Calculated properties

CdPb₃Se₄ [R-3m], Bi-on-Pb substitution (Bi_Pb) (site 1 of 2), 1/12 substitution | r²SCAN | calculated widest gap near the Fermi level: 0.526 eV | calculated gap between filled and empty levels: 0.000 eV
Sc4InN5 [R-3m], neutral In-on-Sc antisite (site 2 of 2), 30-atom cell | r²SCAN | calculated widest gap near the Fermi level: 1.049 eV | calculated gap between filled and empty levels: 1.049 eV
2H-MoSe2 [P63/mmc], neutral Li interstitial, 24-atom cell | optB88-vdW | calculated widest gap near the Fermi level: 0.683 eV | calculated gap between filled and empty levels: 0.000 eV; vs measured: undoped MoSe2 (layer-type, P63/mmc): band gap = 1.1 eV
CaHF [F-43m] | WC | calculated widest gap near the Fermi level: 4.576 eV | calculated gap between filled and empty levels: 4.576 eV
ordered WS₀.₇₅Se₁.₂₅ [P3m1] | GFN1-xTB (tight binding) (remark: doubtful: it relaxed to a cell whose proportions differ from the given one's by over 8%) | calculated widest gap near the Fermi level: 1.358 eV | calculated gap between filled and empty levels: 1.358 eV
Ta₂ScLuO₈ [P2], neutral Sc-on-Ta antisite (Sc_Ta) (site 2 of 2), 24-atom simulation cell | GGA-PBE | calculated widest gap near the Fermi level: 4.364 eV | calculated gap between filled and empty levels: 0.000 eV
LaB₂O₄Cl [P-1], N-on-O substitution (N_O) (site 3 of 4), 1/16 substitution | GGA-PBEsol | calculated widest gap near the Fermi level: 3.397 eV | calculated gap between filled and empty levels: 0.452 eV
W3MoO12 [P4] | GGA-PBEsol | calculated widest gap near the Fermi level: 0.361 eV | calculated gap between filled and empty levels: 0.361 eV
In2SeS [R3m] | LDA | calculated widest gap near the Fermi level: 0.337 eV | calculated gap between filled and empty levels: 0.337 eV
ordered W₀.₇₅Mo₀.₂₅S₀.₂₅Se₁.₇₅ [P3m1], neutral Se vacancy (V_Se) (site 5 of 7), 36-atom simulation cell | HSE06@PBE | calculated widest gap near the Fermi level: 0.739 eV | calculated gap between filled and empty levels: 0.739 eV
Cu₇InO₄ [C2/m], neutral In-on-Cu antisite (In_Cu) (site 2 of 4), 36-atom simulation cell | HSE | calculated widest gap near the Fermi level: 0.765 eV | calculated gap between filled and empty levels: 0.765 eV
In2Si2O7 [C2/m] | HSE06@PBE | calculated widest gap near the Fermi level: 4.696 eV | calculated gap between filled and empty levels: 4.696 eV
CaCl2 [R-3m], Se substituting for Cl, 1 in 32 | r²SCAN+rVV10 (remark: doubtful: the run may have ended in a false, metastable or unconverged electronic or spin state) | calculated widest gap near the Fermi level: 4.500 eV | calculated gap between filled and empty levels: 0.000 eV; vs measured: undoped CaCl2 (Pnnm): band gap = 10.5 eV (single crystal, XPS and quantum yield)
ordered BaZr₀.₅Ti₀.₅O₃ [Fm-3m] | GGA-PBE | calculated widest gap near the Fermi level: 2.335 eV | calculated gap between filled and empty levels: 2.335 eV; vs measured: BaZr0.5Ti0.5O3 (alloy, Pm-3m): band gap = 3.3 eV (diffuse reflectance)
Al₆As₅Sb [P3m1] | GGA-PBE | calculated widest gap near the Fermi level: 0.670 eV | calculated gap between filled and empty levels: 0.670 eV
WO3 [P-1], neutral O vacancy (site 1 of 12), 32-atom cell | GGA-PBE (remark: doubtful: the moment doesn't fit the electron count, so bands are partly filled on this k-mesh) | calculated widest gap near the Fermi level: 0.773 eV | calculated gap between filled and empty levels: 0.000 eV; vs measured: undoped WO3 (P21/c): band gap = 2.7 eV